r²SCAN predicts that NbTi3O8 (space group Cmmm) (remark: doubtful) has a DOS near E_F (about ±0.4 eV) of 0.355 states/eV per atom. LDA gives Hg2TeS (space group R-3m) a DOS near E_F (about ±0.2 eV) of 0.463 states/eV per atom and an average Fermi velocity of 6.056 10⁵ m/s. GGA-PBE predicts that PbSnSb2 (space group R3m) has a DOS near E_F (about ±0.2 eV) of 0.588 states/eV per atom and an average Fermi velocity of 8.440 10⁵ m/s. LDA gives Sn3CGe2 (space group P3m1) (remark: without LO-TO splitting) a highest Γ-point phonon frequency of 546 cm⁻¹. PBE+D3(BJ) predicts that NbPt2S2Te4 (space group P3m1) (biaxial ε_∥ = +1%, (0001) plane) has a unit-cell edge length a of 3.833 Å, a unit-cell edge length c of 16.03 Å, a theoretical density of 8.611 g/cc, a mean NN distance of 2.613 Å, a minimum first-shell distance around S of 2.497 Å and a longest center-to-vertex distance in the S coordination polyhedron of 2.540 Å. GGA-PBE predicts that iron(III) niobate (space group I-4m2) (remark: not the ground state) has a net magnetization of 0.8 Bohr magnetons per atom. r²SCAN gives a two-dimensional structure of tin monoxide a computed E_gap of 3.4 eV. revTPSS predicts that KCaCO3F (space group P-6m2) (biaxial ε_∥ = +1%, (0001) plane) has an average electron effective mass of 0.61 mₑ. WC gives Rb4SnO4 (space group P-1) (+1% uniaxial strain along [100]) a ΔE vs. the undeformed cell of 0.274 meV/atom and a uniaxial stress σ (positive in tension) of 0.405 GPa. PBE+D3(BJ) gives YTeCl (space group P63mc) a formation energy from the elements of -1.8 eV per atom. HSE06@PBE gives a sheet of PbSnS2 (remark: doubtful) an IP of 5.1 eV. rSCAN predicts that magnesium silicon nitride (space group R3m) (biaxial ε_∥ = +1.5%, (0001) plane) has an average electron effective mass of 0.28 mₑ. PBE+D3(BJ) gives SnMoTe4 (space group P21/m) (at 1 GPa) a mean atomic volume of 26 Å3/atom. LDA gives Hg3Se2Te (space group Imm2) a formation energy from the elements of -0.2 eV per atom. GGA-PBE predicts that Mg2GeSiO6 (space group R3) (biaxial ε_∥ = +1%, (0001) plane) has an average electron effective mass of 0.39 mₑ. GGA-PBEsol predicts that FePO3 (space group R3m) has a formation energy from the elements of -1.4 eV per atom. Experiment gives unstrained ZnTe (F-43m) an electronic permittivity of 7.3 (optical dielectric constant). GGA-PBE predicts that cubic zinc telluride (+1.5% (001) biaxial strain, out-of-plane dimension fixed) (remark: doubtful) has an average high-frequency dielectric constant of 9.471. rVV10 gives WRe3Se2Te6 (space group P3m1) a theoretical density of 9.025 g/cc, a mean NN distance of 2.688 Å, a unit-cell edge length a of 3.616 Å, a unit-cell edge length c of 27.07 Å and an average Re-site bond length (6 nearest neighbors) of 2.702 Å. GGA-PBE predicts that V2ZrTi2N5 (space group Cm) has an average V-site bond length (6 nearest neighbors) of 2.135 Å. LDA gives Li2InCl5 (space group I4/m) a theoretical density of 3.092 g/cc, a mean NN distance of 2.353 Å, a unit-cell edge length a of 7.875 Å, a unit-cell edge length c of 5.300 Å and an average In-site bond length (6 nearest neighbors) of 2.534 Å. PBE+D3(BJ) predicts that SnSiC2 (space group P63mc) has a compression modulus of 157 GPa. GGA-PBE gives Ba2ScTaO6 (space group P4/mmm) (biaxial ε_∥ = -2.4%, (001) plane) (remark: doubtful) a m_h* (harmonic average over directions) of 1.621 mₑ. GGA-PBE predicts that PdCoO2 delafossite (biaxial ε_∥ = +2%, (0001) plane) (remark: doubtful) has a DOS near E_F (about ±0.2 eV) of 0.156 states/eV per atom. GLLB-SC gives a two-dimensional structure of Bi4SSe3Te2 a computed E_g (direct) of 1.895 eV. PBE+D3(BJ) predicts that Na2BiSbO6 (space group R3) (biaxial ε_∥ = +2%, (0001) plane) has a computed E_gap of 1.2 eV. When YTaO4 (P2/c) is measured, the volume is 12.25 Å³/atom (diffraction). SevenNet-l3i5 (machine-learned potential) gives M-YTaO4 (space group C2/c) a mean atomic volume of 13 Å3/atom. PBE+D3(BJ) predicts that InVSe4 (space group P2/m) has a DOS near E_F (about ±0.2 eV) of 0.547 states/eV per atom, a spin polarization near E_F of 27.58 % and a highest spin moment of any atom of 0.586 μB. WC predicts that a two-dimensional structure of NiClI has a net magnetization of 0.7 Bohr magnetons per atom. rev-vdW-DF2 gives TiNbO4 (space group Cmmm) a DOS(E_F) of 0.632 states/eV per atom. SevenNet-l3i5 (machine-learned potential) predicts that BiInO2Se (space group I4mm) (remark: without LO-TO splitting) has a highest Γ-point phonon frequency of 484 cm⁻¹. CHGNet 0.3.0 (machine-learned potential) gives VNbO4 (space group Pc) (biaxial ε_∥ = -1.6%, (001) plane) a ΔE vs. the undeformed cell of 3.798 meV/atom and a mean in-plane stress σ_∥ (positive = tensile) of -3.401 GPa. GGA-PBE gives Nb5MoN6 (space group P-6m2) a DOS near E_F (about ±0.4 eV) of 0.199 states/eV per atom.